Calculated properties

Compound	Symmetry	System	Method	Remark	Result	experiment
AgAuSnO2 (silver gold tin oxide)	C2/c, no. 15	-	DFT (LDA)	doubtful: it includes the strain energy of another functional's geometry	E_form -0.7 eV per atom	-
intermetallic NpSn3	P4/mmm, no. 123	+1.5% biaxial strain parallel to (100)	MACE-MPA-0 (machine-learned potential)	-	strain energy Es 3.422 meV per atom; mean in-plane stress σ∥ (positive = tensile) 1.415 GPa	-
C20H18F2N2O4	P-1, no. 2	pressure: 1 GPa	PET-OMat-S+D3(BJ) (machine-learned potential)	doubtful	volume per atom 8 A^3/atom	-
BaSrMn4O8 (barium strontium manganese oxide)	P-31m, no. 162	-	DFT (r2SCAN)	-	volume per atom 15 A^3/atom	-
CdHfN2	I41/amd	on the lattice of ZnHfN2	TM	-	average electron effective mass 0.50 m_0	-
CaMnCl5 (calcium manganese chloride)	C2/c, no. 15	-	DFT (r2SCAN)	-	volume per atom 26 A^3/atom	-
In4GaAs3Bi2	Imm2, no. 44	-	MACE-MPA-0 (machine-learned potential)	-	E_form 0.0 eV per atom	-
Mg2HgZnSeTe3	Pm, no. 6	-	hybrid DFT (HSE06)	-	volume per atom 31 A^3/atom	-
B5P2BiSb2	R3m	-	PET-OMat-S (machine-learned potential)	-	bulk modulus B 109 GPa	-
ScSiGe	Cmcm, no. 63	-	DFT (r2SCAN)	doubtful	N(E) within ~0.2 eV of EF 0.347 states/eV per atom	-
rhombohedral perovskite BiAlO3	-	+2.4% axial strain in the [11-20] direction	WC	-	calculated band-gap energy 2.9 eV	-
Mo3WTe8	Imm2	-0.8% uniaxial strain along [100]	DFT (LDA)	-	volume per atom 24 A^3/atom	-
intermetallic Mg3Y3PtCu2	P-62m, no. 189	-	DFT-PBEsol	-	N(E) within ~0.2 eV of EF 1.000 states/eV per atom	-
wurtzite cadmium selenide	-	-	rSCAN	doubtful: it includes the strain energy of another functional's geometry	total energy with respect to the NiAs structure type -144.3 meV per atom	-
intermetallic Mn3Pt	Pm-3n, no. 223	uud state	DFT (LDA)	doubtful	volume per atom 12 A^3/atom	Mn3Pt (Pm-3m): volume = 14.08 Å³/atom (diffraction)
Hf2IrSi2 (hafnium iridium silicide)	P4/mbm, no. 127	-	rSCAN	-	N(E) within ~0.2 eV of EF 0.378 states/eV per atom	-